First-principles data

| Compound | Space group | System | Method | Remark | Result | observed |
|---|---|---|---|---|---|---|
| triclinic C₃H₅N₉ | P1̄ | +3% biaxial strain in the (001) plane | GW (G0W0 from HSE06) | - | calculated minimum vertical band gap 7.026 eV | - |
| orthorhombic ordered Zr₂Al₀.₅In₀.₅ | Pmmn | - | PBEsol | - | volume 20.8 Å³ per atom | - |
| rhombohedral NaScPb₂O₆ | R3 | - | PBEsol | - | a 5.598 Å; lattice parameter c 14.75 Å; crystallographic density D_x 7.197 g/cm^3; ⟨d_NN⟩ 2.135 Å | - |
| Ti2Rh2ZnCu | C2/m | - | LDA | doubtful: it includes the strain energy of another functional's geometry | formation energy per atom -0.51 eV atom⁻¹ | - |
| rhombohedral ZrSe₂ | R3̄m | on the lattice of SnSe2 | HSEsol | - | calculated minimum vertical band gap 1.815 eV | unstrained ZrSe2 (P-3m1): smallest direct gap = 1.61 eV |
| monoclinic LiAlSiGeO₆ | P2 | +0.5% biaxial strain in the (010) plane | GW (G0W0 from HSE06) | - | calculated minimum vertical band gap 8.184 eV | - |
| tetragonal NbWCo₈ | P4/m | - | MACE-MPA-0 (machine-learned potential) | - | elastic stiffness c44 141.9 GPa; ν_VRH 0.292; longitudinal wave velocity of the polycrystalline aggregate 5.925 km/s; speed of sound (shear waves, polycrystal) 3.213 km/s; Θ_D (elastic) 468.3 K | - |
| orthorhombic Sc₅TiZn₆ | Immm | - | r²SCAN | - | longitudinal wave velocity of the polycrystalline aggregate 5.347 km/s; speed of sound (shear waves, polycrystal) 3.010 km/s; Θ_D (elastic) 380.7 K | - |